| Crystal | Space group | System | Theory | Remark | Result | experimental value |
|---|---|---|---|---|---|---|
| ordered KCl₀.₇₅Br₀.₂₅ | Pmmm, No. 47 | - | DFT (LDA) | - | theoretical density 2.824 g/cm3; average nearest-neighbour interatomic distance 3.155 Å; a 3.696 Å; unit-cell edge length b 5.236 Å; lattice parameter c 10.41 Å; average K-site bond length (first coordination sphere) 3.334 Å | - |
| ordered Mg₀.₂₅Zn₀.₇₅O | Cm, No. 8 | uniaxial [001] strain of +1% | DFT-PBE | - | hole effective mass mh* harmonically averaged over directions 0.652 mₑ; strain energy 0.439 meV atom⁻¹; σ (uniaxial, tension positive) 1.097 GPa | - |
| 10H-SiC | P3m1, No. 156 | uniaxial [1-100] strain of +2.4% | HSE06@PBE | - | calculated min. direct gap 4.070 eV | unstrained SiC (cubic, F-43m): smallest direct gap 6.0 eV (300 K) |
| PbAl₂ZrO₆ | P4/mmm, No. 123 | - | SevenNet-0+D3(BJ) (machine-learned potential) | - | ΔEf -2.62 eV atom⁻¹ | - |
| ordered Si₁.₂₅Ge₁.₇₅P₄ | P1, No. 1 | - | PET-OMAD-S (machine-learned potential) | - | Hill-averaged shear modulus GH 28.32 GPa; modulus of elasticity (Hill average) 71.49 GPa; νH 0.262; longitudinal sound velocity vl (polycrystalline) 5.087 km/s; vt (polycrystal) 2.888 km/s; Debye temperature derived from elastic moduli 352.2 K | - |
| Sc₂AlP₃ | P-6m2, No. 187 | 5 GPa | AM05 | - | D(E) averaged from about 0.2 eV below to about 0.2 eV above EF 0.193 states/eV per atom | - |
| Zn3S2Se | P3m1 | +2.4% biaxial strain in the (11-20) plane | DFT-PBE | without LO-TO splitting | highest-frequency Γ mode without LO–TO splitting 301 cm⁻¹ | - |
| CrVO4-type PVO4 | Cmcm | spins alternating (001) planes | DFT (r2SCAN) | - | a 5.254 Å; unit-cell edge length b 7.812 Å; lattice parameter c 6.257 Å; theoretical density 3.774 g/cm3; average nearest-neighbour interatomic distance 1.599 Å | PVO4 (Cmcm): a = 5.232, b = 7.774, c = 6.285 Å (X-ray diffraction, on the paper's own axes) |
| La₂ZnSnO₆ | R-3, No. 148 | - | DFT (LDA) | - | effective mass of electrons 0.52 mₑ | - |
| ordered W₀.₅Mo₀.₅O₃ | - | two-dimensional structure | DFT-PBEsol | doubtful | valence band maximum below the vacuum level 8.57 eV | - |
| MgCd3Zn2Te6 | P3m1 | - | SevenNet-l3i5+D3(BJ) (machine-learned potential) | - | ΔEf -0.43 eV atom⁻¹ | - |
| β-Si₃N₄ | - | (0001)-plane biaxial strain: +2.25% | HSE06@PBE | - | calculated bandgap energy 5.68 eV | unstrained Si3N4 (amorphous): band gap 5.0 eV (approximate value) |
| La₂PtSi₆ | Amm2, No. 38 | - | DFT-PBEsol | - | ΔEf -0.59 eV atom⁻¹ | - |
| PbLaScO₄ | I4mm, No. 107 | - | GW (G0W0 from PBE) | - | calculated bandgap energy 2.97 eV | - |
| CSi₃ | R3m, No. 160 | +2.4% (0001) biaxial strain, out-of-plane dimension fixed | GFN1-xTB (tight binding) | - | calculated bandgap energy 0.00 eV | - |
| Co3Cu2 | P-3m1 | +3.6% uniaxial strain along [0001], other dimensions held | BLYP | - | D(E) averaged from about 0.2 eV below to about 0.2 eV above EF 0.700 states/eV per atom; spin polarisation in the vicinity of the Fermi level -53.61 %; highest spin magnetic moment among all atomic sites 1.567 μ_B | - |
| Cr₂OTeCl₂ | Pmm2, No. 25 | - | rev-vdW-DF2 | - | V/N 22.3 Å3/atom | - |
| tetragonal WSi₂ | - | - | DFT-PBE | doubtful: it includes the strain energy of another functional's geometry | ΔEf -0.33 eV atom⁻¹ | formation enthalpy -91.8 kJ/mol, or -0.317 eV/atom |
| TaWS₂Se₂ | - | two-dimensional structure, -1.6% in-plane uniaxial strain perpendicular to the shortest lattice vector | DFT (r2SCAN) | - | D(E) averaged from about 0.2 eV below to about 0.2 eV above EF 0.393 states/eV per atom; strain energy 3.251 meV atom⁻¹; uniaxial membrane stress (negative in compression) -1.910 N/m | - |
| GaZnInO₄ | R3m, No. 160 | - | DFT (LDA) | - | effective mass of electrons 0.20 mₑ | GaZnInO4 (amorphous): electron mass 0.34 m_e |
| AgCuCl₂ | R3m, No. 160 | - | DFT-PBE | - | hole effective mass mh* harmonically averaged over directions 0.818 mₑ; Hill-averaged shear modulus GH 5.61 GPa; modulus of elasticity (Hill average) 16.02 GPa; C11 41.87 GPa; C12 28.91 GPa | - |
| ordered Ge₀.₇₅Si₀.₂₅O₂ | P2/m, No. 10 | (010)-plane biaxial strain: +1.6% | PW91 | - | effective mass of electrons 0.28 mₑ | - |
| MnNbSi₂ | P2₁, No. 4 | - | MACE-MPA-0 (machine-learned potential) | - | V/N 14.4 Å3/atom | - |
| WReS₂Te₂ | P-6m2, No. 187 | - | rev-vdW-DF2 | - | ΔEf -0.26 eV atom⁻¹ | - |